trigonal WMoS3Te [P3m1] (ε_biax = +3% in the (0001) plane, all other strains zero) was studied in PBE+D3(BJ) (remark: without LO-TO splitting), where its highest phonon wavenumber at q = 0 (without LO–TO splitting) equals 432 cm⁻¹. Within MACE-MPA-0 (machine-learned potential), a two-dimensional structure of HfZrSe2Te2 is found to have an E_f of -1.1 eV per atom. IrPtGeSi [Pm] (+2.4% biaxial strain in the (001) plane) was studied in PBE, where its atomic volume equals 16 Å³/atom. spinel CdCr2Se4 was studied in PBE, where its crystal density equals 5.517 g cm⁻³, its average nearest-neighbor distance equals 2.570 angstrom, its unit-cell parameter a equals 10.86 angstrom and its average distance from the Cd site to its 4 nearest neighbors equals 2.647 angstrom. When it is measured, the density is 5.68 g/cm³ (spinel) and a = 10.721 Å (spinel). Within LDA, h-BN [P6_3/mmc] is found to have an atomic volume of 9 Å³/atom. Measurements on it find a volume of 9.04 Å³/atom (diffraction). Within rev-vdW-DF2, rhombohedral MoS2 (ε_biax = -0.75% in the (0001) plane) is found to have an energy relative to the unstrained structure of 1.796 meV/atom and an average of the two in-plane principal stresses (tension taken as positive) of -2.086 GPa. RuCoPtSi6 [Imm2] was studied in PBE, where its DOS within ~0.2 eV of EF equals 0.215 states/eV per atom. Within HSE06, orthorhombic GeSiO4 [C222_1] (ε_biax = +3% in the (001) plane) is found to have a calculated band gap Eg of 6.2 eV. A sheet of SnSe (+4.8% biaxial strain in its plane) was studied in HSE06@PBE, where its conduction band minimum below the vacuum level equals 3.5 eV. Within PBE+D3(BJ), monoclinic W2Mo2S7Se [Cm] (ε_biax = -1.2% in the (100) plane) (remark: doubtful) is found to have a conduction-band effective mass of 0.50 m₀. Within GFN1-xTB (tight binding), trigonal SnSi5C6 [P3m1] (ε_biax = +2.25% in the (0001) plane, all other strains zero) is found to have a harmonic mean of the directional hole effective masses of 1.330 m₀, an energy relative to the unstrained structure of 18.20 meV/atom and an average of the two in-plane principal stresses (tension taken as positive) of 10.63 GPa. Within MACE-MPA-0 (machine-learned potential), ZrHf3O8 [P2/m] (remark: without LO-TO splitting) is found to have a highest phonon wavenumber at q = 0 (without LO–TO splitting) of 745 cm⁻¹. Within SevenNet-0 (machine-learned potential), Ba2SnRuO6 [P4/mmm] is found to have an atomic volume of 14 Å³/atom. trigonal MnNbP2 [P-3m1] (under an applied pressure of 4.5 GPa) was studied in PBE, where its atomic volume equals 14 Å³/atom. Within HSE06, cubic K2YCuI6 [Fm-3m] is found to have a calculated min. direct gap of 3.600 eV. hexagonal Pt4GeSi [P-6m2] was studied in r2SCAN, where its atomic volume equals 15 Å³/atom. hexagonal LaHg2 [P6/mmm] was studied in PBEsol, where its DOS within ~0.2 eV of EF equals 0.694 states/eV per atom, its average vF equals 5.552 10⁵ m/s and its melting temperature Tm equals 1191 K. Experiment gives it a melting point of 1316 K (thermal analysis). orthorhombic Re3Mn3Pt2 [Amm2] was studied in LDA (remark: doubtful), where its DOS within ~0.2 eV of EF equals 0.469 states/eV per atom. Within MACE-MPA-0 (machine-learned potential), gamma-TiAl [P4/mmm] (+1.2% biaxial strain in the (100) plane) is found to have an atomic volume of 16 Å³/atom. chalcopyrite CuGaS2 (starting from the I-42d structure) was studied in PET-OMat-S (machine-learned potential), where its E_f equals -0.6 eV per atom. Within rSCAN, CsRbGeBr3I3 [C2] is found to have a calculated band gap Eg of 0.0 eV. orthorhombic K2Se3 [Cmc2_1] was studied in LDA (remark: without LO-TO splitting), where its highest phonon wavenumber at q = 0 (without LO–TO splitting) equals 234 cm⁻¹. Within SCAN, rhombohedral Ru2RhNiAl4 [R-3m] (uniaxial strain ∥ [0001]: -1%) is found to have a DOS within ~0.2 eV of EF of 0.176 states/eV per atom. hexagonal BaVSe3 [P6_3/mmc] (opposite spins on successive (0001) layers) was studied in optB88-vdW, where its DOS within ~0.2 eV of EF equals 0.954 states/eV per atom and its largest on-site spin moment equals 0.773 μ_B.